{"formula": "ordered PtSi0.5Ge0.5", "sg": "Pmc21, no. 26", "xc": "PET-OMAD-S (machine-learned potential)", "E_f [eV atom⁻¹]": -0.61}
{"formula": "ordered CdSe0.5Te0.5", "sg": "P3m1, no. 156", "xc": "Stillinger-Weber (force field)", "volume per atom [Å³ per atom]": 30.7}
{"formula": "SnGeSeTe", "sg": "Pm, no. 6", "xc": "HSE06@PBE", "calculated Eg [eV]": 0.59}
{"formula": "Cd2Al4Se3S5", "sg": "Cm, no. 8", "xc": "LDA", "CdAl2S4–CdAl2Se4 mixing energy (I41/amd endmembers as reference) [meV atom⁻¹]": 12.59}
{"formula": "PtSSe", "sg": "P-3m1, no. 164", "case": "chlorine at the sulfur position, 1/8 substitution", "xc": "PBE+D3(BJ)", "ΔE_sub [eV]": 0.55}
{"formula": "WMoS2Se2", "sg": "Cm", "xc": "r²SCAN+D3(BJ)", "volume per atom [Å³ per atom]": 19.3}
{"formula": "NbPS", "sg": "Immm", "case": "(001) surface, 18.0 Å film", "xc": "PBE", "⟨dNN⟩ [Å]": 2.466, "slab thickness between the outermost nuclei [Å]": 16.76, "closest atom–atom distance [Å]": 2.251}
{"formula": "PdSeS", "sg": "Pca21, no. 29", "case": "(010) slab, 17.1 Å thick", "xc": "LDA", "WF [eV]": 5.27}
{"formula": "InGaSe2", "sg": "P63mc", "case": "sheet, 2 layers", "xc": "SevenNet-l3i5+D3(BJ) (machine-learned potential)", "cleaving energy [J/m²]": 0.30}
{"formula": "W3MoSe5STe2", "sg": "Pm, no. 6", "xc": "PBE", "remark": "doubtful: it includes the strain energy of another functional's geometry", "W3MoS6Te2–W3MoSe6Te2 mixing energy (Pm endmembers as reference) [meV atom⁻¹]": 8.327}
{"formula": "face-centered cubic iridium", "xc": "r²SCAN", "volume per atom [Å³ per atom]": 14.3, "lab value": "volume = 14.15 Å³/atom (diffraction)"}
{"formula": "BiSbSeTe2", "sg": "R3m", "xc": "PBE+D4", "remark": "doubtful: it includes the strain energy of another functional's geometry", "E_f [eV atom⁻¹]": -0.25}
{"formula": "germanium(IV) selenide", "sg": "Fdd2, no. 43", "case": "(010) slab, 21.6 Å thick", "xc": "TPSS", "electron affinity [eV]": 4.33}
{"formula": "ordered Sn0.875Si0.125", "sg": "P-43m, no. 215", "xc": "PBEsol", "E_f [eV atom⁻¹]": 0.06}
{"formula": "ordered GaAs0.75P0.25", "sg": "P-43m, no. 215", "case": "neutral phosphorus monovacancy, 32-atom simulation cell, with respect to the elemental phases", "xc": "PBEsol", "ΔEf [eV]": 3.49}
{"formula": "WSiC2", "sg": "P3m1, no. 156", "case": "(11-20) slab, 4.6 Å thick", "xc": "PBE", "average DOS within approximately ±0.2 eV of the Fermi level [states/eV per atom]": 0.417}
{"formula": "ordered Hf0.5Zr0.5I4", "sg": "P2, no. 3", "xc": "PBE", "hole effective mass (harmonic mean over directions) [m_0]": 0.665}
{"formula": "low quartz (silicon dioxide)", "case": "(0001) slab, 16.4 Å thick", "xc": "HSE06@PBE", "electron affinity [eV]": 4.00, "lab value": "SiO2 (amorphous): electron affinity = 0.9 eV (300 K, approximate)"}
{"formula": "Hf2TiC3", "sg": "Immm, no. 71", "case": "nitrogen at the carbon position (site 1 of 2), x_N = 6.67%", "xc": "PBEsol", "average DOS within approximately ±0.4 eV of the Fermi level [states/eV per atom]": 0.161}
{"formula": "GaAl2PAs2", "sg": "Cm, no. 8", "xc": "r²SCAN+rVV10", "volume per atom [Å³ per atom]": 21.8}
{"formula": "Cd2Hg2SeTe3", "sg": "R3m, no. 160", "case": "neutral cadmium monovacancy (next to 4 Te), simulation box of 32 atoms", "xc": "r²SCAN", "mean radial shift ⟨Δr⟩ of the defect's first neighbours (negative if inward) [Å]": -0.240, "greatest distance moved by any host atom [Å]": 0.296}
{"formula": "4H-Cu", "sg": "P63/mmc", "case": "neutral O interstitial, 36-atom cell", "xc": "rSCAN", "average DOS within approximately ±0.4 eV of the Fermi level [states/eV per atom]": 0.268}
{"formula": "Nb2CrCo3", "sg": "P63/mmc, no. 194", "case": "zinc at the chromium position, x_Zn = 25%", "xc": "PBEsol", "average DOS within approximately ±0.4 eV of the Fermi level [states/eV per atom]": 1.219}
{"formula": "Zr2InC", "sg": "P63/mmc, no. 194", "case": "magnesium at the indium position, doped with 25% magnesium, biaxially strained by -3% in the ordered crystal's own (0001) plane", "xc": "r²SCAN", "average DOS within approximately ±0.4 eV of the Fermi level [states/eV per atom]": 0.427}